At the WC level, tetragonal ZnCoTe2 in No. 115 (at the lattice parameters of MnZnTe2) shows a largest on-site spin moment of 2.026 μ_B. According to r2SCAN, CsV3O8 in P21/m has a largest on-site spin moment of 0.000 μ_B. At the r2SCAN level, LiMnNbO4 in P4322 (remark: not the ground state) shows a largest on-site spin moment of 4.073 μ_B. At the HSE06 level, tetragonal AlMnLa2O6 in No. 123 shows a largest on-site spin moment of 3.365 μ_B. At the PBEsol level, monoclinic MnLi2O3 in No. 12 (remark: not the ground state) shows a largest on-site spin moment of 2.489 μ_B. Measurements on MnLi2O3 (monoclinic layered honeycomb, C2/m) find an ordered moment of 2.29 μB (single crystal, for Mn, 10 K, single-crystal neutron diffraction). According to PBEsol, tetragonal PtRuCd6C2 in No. 123 (remark: doubtful) has a largest on-site spin moment of 0.842 μ_B. At the HSE06 level, tetragonal VZnNd2O6 in No. 123 shows a largest on-site spin moment of 2.840 μ_B. At the PBE+U level, Ba4Cr3O10 in I4/mmm shows a largest on-site spin moment of 2.600 μ_B. According to PBEsol, M'-TaGdO4 ((100)-plane biaxial strain: +3%) has a largest on-site spin moment of 6.786 μ_B, a strain-induced change in total energy of 16.49 meV per atom and an average in-plane normal stress (+ tensile, − compressive) of 6.996 GPa. At the PBE level, tetragonal Bi8Cu2NiLa4 in No. 121 shows a largest on-site spin moment of 0.000 μ_B. At the PBE level, InMnF3 in R3m shows a largest on-site spin moment of 4.385 μ_B. At the PBE level, cubic Al4CuCdO8 in No. 216 ((001)-plane biaxial strain: -1%) shows a largest on-site spin moment of 0.599 μ_B, a strain-induced change in total energy of 1.069 meV per atom and an average in-plane normal stress (+ tensile, − compressive) of -1.645 GPa. At the PBE level, rhombohedral CrTiO3 in No. 155 shows a largest on-site spin moment of 2.096 μ_B. At the PBE level, cubic Co3SrO4 in No. 221 shows a largest on-site spin moment of 2.536 μ_B, an arithmetic mean of the Voigt and Reuss shear moduli of 26.69 GPa, a Hill-averaged Young's modulus of 75.24 GPa, a c11 of 183.2 GPa, a c12 of 116.3 GPa and a c44 of 22.94 GPa. According to LDA, CuFeSeTe in Pmm2 has a largest on-site spin moment of 2.794 μ_B. At the HSEsol level, a sheet of CrAsSe4 (-1.5% biaxial strain in its plane) (remark: doubtful: the k-mesh, or the interpolation on it, may be too coarse) shows a largest on-site spin moment of 2.949 μ_B. At the HSE06 level, an isolated sheet of PtVS2Se2 shows a largest on-site spin moment of 1.266 μ_B. At the PBEsol+U level, wolframite WNiO4 (magnetic ordering: ferromagnetic) shows a largest on-site spin moment of 1.750 μ_B. Experimentally, WNiO4 (P2/c) has an ordered moment of 2.25 μB (for Ni, by neutron diffraction, on a single crystal). According to HSE06+D3(BJ), orthorhombic VOCl in No. 59 has a largest on-site spin moment of 1.533 μ_B. As measured, it has an ordered moment of 1.48 μB (orthorhombic, for V, 4 K). According to PBEsol, Li8CoO6 in P63cm has a largest on-site spin moment of 2.993 μ_B. According to PBE, MgCuZn4O6 in P3m1 (-1.5% biaxial strain in the (0001) plane) has a largest on-site spin moment of 0.299 μ_B, a strain-induced change in total energy of 3.693 meV per atom and an average in-plane normal stress (+ tensile, − compressive) of -3.161 GPa. According to r2SCAN, orthorhombic Mn2Cs3O4 in No. 70 has a largest on-site spin moment of 4.180 μ_B. At the LDA level, BaMn2As2 in I4/mmm (-0.5% biaxial strain in the (001) plane) shows a largest on-site spin moment of 2.835 μ_B. As measured, unstrained BaMn2As2 (ThCr2Si2 type, I4/mmm) has an ordered moment of 3.9 μB (for Mn). At the PBEsol level, tetragonal Cr3MgSr4O10 in No. 119 (remark: doubtful) shows a largest on-site spin moment of 2.468 μ_B. At the r2SCAN level, KNaNiF4 in Fmm2 (at 5 GPa) shows a largest on-site spin moment of 1.698 μ_B. At the HSE06 level, trigonal Gd2O2Se in No. 164 (uniaxial strain ε = +0.75% along [0001]) shows a largest on-site spin moment of 6.872 μ_B. According to r2SCAN, tetragonal Zn2Co4Rb2O7 in No. 136 has a largest on-site spin moment of 2.560 μ_B. At the MS2 level, cubic perovskite FeBaO3 (remark: doubtful: the k-mesh, or the interpolation on it, may be too coarse) shows a largest on-site spin moment of 2.959 μ_B. At the PBEsol level, rhombohedral CrAgS2 in No. 160 ((0001)-plane biaxial strain: -1.5%) shows a largest on-site spin moment of 2.806 μ_B, a strain-induced change in total energy of 3.234 meV per atom and an average in-plane normal stress (+ tensile, − compressive) of -1.908 GPa. In the lab, unstrained CrAgS2 (R3m) shows an ordered moment of 2.66 μB (for Cr, 1.5 K, neutron powder diffraction). At the PBEsol level, hexagonal VWSe2Te2 in No. 187 (magnetic ordering: ferromagnetic) shows a largest on-site spin moment of 0.726 μ_B. According to PBE, hexagonal perovskite NiRbCl3 ((0001) biaxial strain, ε∥ = -2.25%, ε⊥ = 0) has a largest on-site spin moment of 1.478 μ_B, a strain-induced change in total energy of 3.362 meV per atom and an average in-plane normal stress (+ tensile, − compressive) of -0.985 GPa. As measured, unstrained NiRbCl3 (P63/mmc) has an ordered moment of 1.3 μB (for Ni, extrapolated to 0 K, neutron diffraction). According to PBE+U, FeHg2F6 in P-3m1 has a largest on-site spin moment of 4.410 μ_B.